DFT results

Co₄PdPtNi₆ [P3m1], (1+1) SL by DFT-LDA => magnetization M 0.93 μB per atom
UAsSe [P4/nmm] by BEEF-vdW => magnetization M 0.84 μB per atom; vs expt.: saturation moment per atom = 0.43 μB (4.2 K, spontaneous moment from easy-axis magnetisation)
CeGdNiZn₃ [Pmm2], (1+1) SL by GGA-PBEsol => magnetization M 1.18 μB per atom
GdGa₂ [P6/mmm] by r²SCAN => magnetization M 2.42 μB per atom
ordered FeCo₂Al₀.₅Ga₀.₅ [P4/mmm], (1+1) SL by r²SCAN => magnetization M 1.26 μB per atom
FeMoCoPt [P4/nmm], (1+1) SL by GGA-PBEsol => magnetization M 0.91 μB per atom
TiFe₂Al [P4/mmm] by r²SCAN => magnetization M 0.16 μB per atom; vs expt.: TiFe2Al (phase not stated): saturation moment per atom = 0.0275 μB (4.2 K)
Gd2VAsO8 [Pmma], 2 + 2 superlattice by optB88-vdW+U+SOC => magnetization M 1.16 μB per atom
MnAg₄ZnAl₂ [P4/mmm] by vdW-DF-cx => magnetization M 0.45 μB per atom
MnCoRu₄Sb₂ [P4/mmm], (1+1) SL by r²SCAN => magnetization M 0.75 μB per atom
LaCmCl₆ [P6̄] by PBE0-1/3 => magnetization M 0.88 μB per atom
Ir₂Co₃Ni₃ [Pmn2₁], (2+2) SL by HSE => magnetization M 1.37 μB per atom
BaEuZn₄Si₃Ge [Amm2], (1+1) SL by HSE => magnetization M 0.70 μB per atom
FeIr₄ZnGa₂ [P4/mmm] by GGA-PBEsol => magnetization M 0.53 μB per atom
ordered Zr₀.₅Ti₀.₅MnCo [Imm2], (1+1) SL by BLYP => magnetization M 0.30 μB per atom
MnPd₂Ge [Cmcm] by GGA-PBEsol => magnetization M 1.03 μB per atom; vs expt.: MnPd2Ge (L2_1, Fm-3m): saturation moment per atom = 0.8 μB (additional phase present)